According to TASK, CsRbLi2Mo2O8 (P3) (remark: doubtful) has an electron effective mass of 6.51 electron masses.

At the DFT (PBEsol) level, a (101) slab of Y5Zn (P4/mmm) (10.2 Å film) shows a density of states within about 0.2 eV of the Fermi level of 1.532 states/eV per atom.

At the hybrid DFT (HSE06) level, titanium substituting for vanadium (Ti_V) in A15 V3Pd (1 in 24) shows a substitution energy of -0.46 eV.

At the AM05 level, Pb2ZrTiO6 (PZT 50/50) (Cm) shows a computed widest gap near the Fermi level of 2.796 eV and a computed gap between filled and empty levels of 2.796 eV.

According to DFT (PBEsol), a neutral native oxygen interstitial (O_i) in K4ThO4 (C2/m) (27-atom cell) has a computed widest gap near the Fermi level of 1.870 eV and a computed gap between filled and empty levels of 0.000 eV.

According to DFT (PBEsol), La substituting for Ti in B2 TiRu (Pm-3m) (1 in 16) has a substitution energy of 3.54 eV.

According to r2SCAN+rVV10, a neutral cadmium vacancy (V_Cd) (site 4 of 5) in PbCd5S3Te3 (Cm) (36-atom cell, from the pure elements) (remark: doubtful) has a formation energy of 2.42 eV.

At the DFT (r2SCAN) level, Bi substituting for Ta (site 1 of 2) in 4Hb-TaSe2 (P63/mmc) (1 in 16) (remark: doubtful: the cells may differ in a second way, such as a distortion that only some of them made, so their differences needn't come from the stated change) shows a density of states within about 0.4 eV of the Fermi level of 0.462 states/eV per atom.

According to SCAN+rVV10, chlorine substituting for selenium (Cl_Se) (site 2 of 3) in Sn2GeS3Se3 (P3m1) (1 in 12) (remark: doubtful: the cell isn't fully relaxed) has a substitution energy of -1.20 eV.

According to vdW-DF2, cerium substituting for strontium (Ce_Sr) (6-fold site) in Sr3V2O8 (strontium orthovanadate) (R-3m) (1 in 6) has a computed widest gap near the Fermi level of 3.487 eV and a computed gap between filled and empty levels of 0.000 eV. In the lab, undoped Sr3V2O8 (R-3m) shows a band gap of 3.45 eV (powder, 295 K, UV-visible diffuse reflectance).

At the hybrid DFT (HSE06) level, a neutral zirconium vacancy (Vac_Zr) in HfZrV4 (F-43m) (24-atom cell, from the pure elements) (remark: doubtful: it includes the strain energy of another functional's geometry) shows a formation energy of 2.22 eV.

According to DFT (PBEsol), FeTi2Si2 (C2/m) (remark: doubtful: the average over energy may be far from the value at the Fermi level itself, and can even change the other way) has a density of states within about 0.4 eV of the Fermi level of 0.677 states/eV per atom.